Calculated properties

GaInSb$_{2}$ in P3m1, trigonal, (11$\bar{2}$0)-oriented surface, 9.1 Å slab | r2SCAN+rVV10 | ionization potential (IP): 4.99 eV
cuprite Cu$_{2}$O, (111)-oriented surface, 7.5 Å slab | GGA-PBE | ionization potential (IP): 4.85 eV [observed: ionisation energy = 5.78 eV ((111) face, 90 K, 6 eV laser photoemission)]
Bi$_{2}$Li$_{3}$Na$_{3}$ in P$\bar{6}$m2, hexagonal, (11$\bar{2}$0)-oriented surface, 5.2 Å slab | GGA-PBE | ionization potential (IP): 3.06 eV
wolframite-type MnMoO$_{4}$, (001)-oriented surface, 5.0 Å slab | GGA-PBE (remark: not the ground state) | ionization potential (IP): 5.85 eV
Ge$_{3}$Sn in R3m, rhombohedral, (11$\bar{2}$0)-oriented surface, d$_{slab}$ = 6.4 Å, hydrogen termination | GGA-PBE | ionization potential (IP): 4.66 eV
In$_{6}$S$_{2}$SeTe$_{3}$, 2D slab | GGA-PBEsol (remark: doubtful) | ionization potential (IP): 5.63 eV
Mg3P2 in Pn-3m, (111) surface, 13.9 Å film | PBE+D3 | ionization potential (IP): 3.91 eV
γ-GaSe, 2D slab, 2 layers thick | WC | ionization potential (IP): 5.32 eV [observed: GaSe (P-6m2): ionisation energy = 5.4 eV (ultraviolet photoemission in ultrahigh vacuum)]
rutile HfO2 in P42/mnm, (001) surface, 4.8 Å film | r2SCAN meta-GGA | ionization potential (IP): 4.88 eV
As$_{2}$MgSi, thin (11$\bar{2}$0)-oriented layer, ca. 10 Å thick, in the ordered crystal's own setting, outermost As sites occupied by P | HSE06 hybrid DFT | ionization potential (IP): 5.16 eV
H$_{4}$MgO$_{4}$Zn in P2/m, monoclinic, 2D slab, 1L | r2SCAN+D3(BJ) | ionization potential (IP): 4.13 eV
AlBN$_{2}$, thin (11$\bar{2}$0)-oriented layer, roughly 7 Å in thickness, outermost N sites occupied by P | rev-vdW-DF2 | ionization potential (IP): 5.51 eV
Bi$_{2}$O$_{2}$Se in I4/mmm, tetragonal, (101)-oriented surface, 3.7 Å slab | HSE06@PBE | ionization potential (IP): 5.60 eV [observed: Bi2O2Se (I4/mmm): ionisation energy = 5.1 eV (n-type, valence band level)]
C$_{2}$PdRb$_{2}$ in P$\bar{3}$m1, trigonal, (11$\bar{2}$0)-oriented surface, 5.3 Å slab | GGA-PBE | ionization potential (IP): 1.52 eV
CrO$_{4}$Ta in I4$_{1}$md, tetragonal, (110)-oriented surface, 4.7 Å slab | GGA-PBE | ionization potential (IP): 6.10 eV
ilmenite-type LiNbO$_{3}$, (0001)-oriented surface, 9.4 Å slab | GGA-PBEsol | ionization potential (IP): 6.78 eV
sphalerite-type CdSe, (110)-oriented surface, 6.6 Å slab | GGA-PBE | ionization potential (IP): 5.64 eV [observed: CdSe (wurtzite, P63mc): ionisation energy = 6.62 eV ((110) face, photothreshold)]
MgCdCl4 in C2/m, sheet, 1 layer | DFT-LDA | ionization potential (IP): 8.23 eV
Ga$_{2}$NP in P3m1, trigonal, (11$\bar{2}$0)-oriented surface, 3.5 Å slab | PW91 | ionization potential (IP): 5.51 eV
Hf2TiS6 in C2/m, sheet, 1 layer | GGA-PBE | ionization potential (IP): 6.35 eV
AlGaMgO$_{4}$ in R3m, rhombohedral, (11$\bar{2}$0)-oriented surface, 7.9 Å slab | vdW-DF | ionization potential (IP): 5.85 eV
sellaite (F$_{2}$Mg), (001)-oriented surface, 10.7 Å slab | rVV10 | ionization potential (IP): 7.95 eV
Cd$_{2}$IP$_{3}$ in C2/c, monoclinic, (001)-oriented surface, 11.1 Å slab | revPBE (remark: doubtful: a missing or small moment may come from starting with too little spin, or none) | ionization potential (IP): 4.85 eV
WMoSe4 in C2/m, sheet, 1 layer | PBE+D3(BJ) | ionization potential (IP): 5.18 eV
SiO2 in P21, (100) surface, 13.1 Å film | GGA-PBE | ionization potential (IP): 6.43 eV [observed: SiO2 (amorphous): ionisation energy = 9.4 eV]
wurtzite GaN, (10$\bar{1}$0)-oriented surface, 11.2 Å slab | HSE06@PBE | ionization potential (IP): 6.54 eV [observed: GaN (P63mc): ionisation energy = 7.5 eV (p-type; sum of electron affinity and band gap)]
rhombohedral Bi$_{2}$Se$_{3}$ in R$\bar{3}$m, rhombohedral, 2D slab, 1L | r2SCAN+D3(BJ) | ionization potential (IP): 6.19 eV
wurtzite AlP in P6$_{3}$mc, hexagonal, (10$\bar{1}$0)-oriented surface, 13.4 Å slab | GGA-PBEsol | ionization potential (IP): 5.70 eV
Ga$_{2}$SSe, 2D slab | TPSS | ionization potential (IP): 6.06 eV
sinoite (N$_{2}$OSi$_{2}$), (010)-oriented surface, 11.1 Å slab | HSE06 hybrid DFT | ionization potential (IP): 7.53 eV
MgZnO2 in R3m, (11-20) surface, 9.7 Å film | GGA-PBEsol | ionization potential (IP): 5.55 eV
PtS$_{2}$ in P$\bar{3}$m1, trigonal, 2D slab, 1L | DFT-LDA | ionization potential (IP): 6.56 eV